Simulation summary

Compound; Symmetry; Case; Functional; Remark; Ionisation energy [eV]; experiment
BaAg2SnS4; I222; (010) surface, 10.7 Å film; r²SCAN; -; 5.6; -
MgSn5O6; Pmm2; sheet, 1 layer; HSE06@PBE; doubtful; 6.1; -
Sr2Cl2BrI; R3m, No. 160; (11-20) face, 9.6 Å film; PBE; -; 6.6; -
lithium indium oxide; I4_1/amd, No. 141; (001) face, 4.8 Å film; PBE; -; 5.3; -
titanium dioxide; Pnma, No. 62; (001) face, 18.0 Å film; PBE; -; 6.6; TiO2 (P42/mnm): ionisation energy = 7.36 eV (single crystal, (001) face, photoelectron spectroscopy)
BiSbI6; R3; sheet, 2 layers; PBE+D3; -; 6.1; -
ilmenite NaSbO3; R-3; (11-20) surface, 8.0 Å film; LDA; -; 7.0; -
NaGeI3; P2_1/m, No. 11; freestanding sheet, 2 layers; LDA; -; 6.2; -
α-cristobalite germania; -; (100) face, 5.0 Å film; PBEsol; -; 8.4; -
LaCuOS; P-6m2; (11-20) surface, 8.0 Å film; PBE+U+D3; -; 3.7; -
Ge2SSe; Cm, No. 8; (010) face, 3.8 Å film; PBEsol; -; 5.0; Ge2SSe (alloy, Pnma): ionisation energy = 5.6 eV (XPS)
zinc thiogallate; -; freestanding sheet; r2SCAN+D4; -; 5.5; -